{"compound": "monoclinic GeSiO₄", "space_group": "C2, No. 5", "system": "at 6 GPa", "method": "PBEsol", "calculated energy band gap [eV]": 4.33}
{"compound": "tetragonal CuAlO₂", "space_group": "I4mm, No. 107", "system": "at 8 GPa", "method": "HSE06", "calculated energy band gap [eV]": 0.00}
{"compound": "monoclinic MnFe₂CoNi₈", "space_group": "C2/m, No. 12", "system": "-1% uniaxial strain along [100]", "method": "PBE", "calculated energy band gap [eV]": 0.00}
{"compound": "monoclinic YScSi₂O₇", "space_group": "C2, No. 5", "system": "+3% biaxial strain in the (010) plane, other dimensions held", "method": "PBE0", "calculated energy band gap [eV]": 7.16}
{"compound": "cubic AlIn₃P₄", "space_group": "P4̄3m, No. 215", "method": "RPBE", "calculated energy band gap [eV]": 1.18, "expt.": "AlIn3P4 (alloy, P63mc): band gap 2.05 eV (nanostructure, 300 K, cathodoluminescence)"}
{"compound": "hexagonal TlScS₂", "space_group": "P6₃/mmc, No. 194", "system": "-1% biaxial strain in the (0001) plane", "method": "HSE06", "calculated energy band gap [eV]": 1.29, "expt.": "unstrained TlScS2 (P63/mmc): band gap 1.51 eV (optical)"}
{"compound": "YRu3Si2", "space_group": "P6/mmm", "system": "-0.5% biaxial strain in the (11-20) plane", "method": "PBEsol", "calculated energy band gap [eV]": 0.00}
{"compound": "cubic TiO₂", "space_group": "Fd3̄m, No. 227", "method": "HSE06", "calculated energy band gap [eV]": 5.03, "expt.": "TiO2 (anatase, I41/amd): band gap 3.2 eV (bulk value)"}
{"compound": "monoclinic Sc₅InN₆", "space_group": "C2/m, No. 12", "method": "RPBE", "calculated energy band gap [eV]": 0.42}
{"compound": "trigonal Sc₂AlN₃", "space_group": "P3̄m1, No. 164", "method": "HSE06", "calculated energy band gap [eV]": 1.49}
{"compound": "cubic Cs₃As", "space_group": "Fm3̄m, No. 225", "method": "HSE06", "calculated energy band gap [eV]": 1.27}
{"compound": "monoclinic PtLi₃Sn₄", "space_group": "P2/m, No. 10", "system": "on the lattice of PtCu3Sn4", "method": "PBEsol", "calculated energy band gap [eV]": 0.00}
{"compound": "cubic Al₃GaN₄", "space_group": "Pm3̄m, No. 221", "system": "at 8 GPa", "method": "HSE06@PBE", "calculated energy band gap [eV]": 3.43, "expt.": "Al0.75Ga0.25N (alloy, wurtzite, P63mc): band gap 5.25 eV (film, 300 K, deep-UV photoluminescence)"}
{"compound": "WMoSeS₂Te", "system": "two-dimensional structure, +1.6% uniaxial strain along a shortest lattice vector, other dimensions held", "method": "PBEsol", "calculated energy band gap [eV]": 1.38}
{"compound": "In2Al3P2As3", "space_group": "R3m", "system": "at 4 GPa", "method": "HSE06+D3(BJ)", "calculated energy band gap [eV]": 1.43}
{"compound": "Mg3PAs", "space_group": "Pmm2", "system": "+1.5% biaxial strain in the (010) plane", "method": "HSEsol", "calculated energy band gap [eV]": 1.94}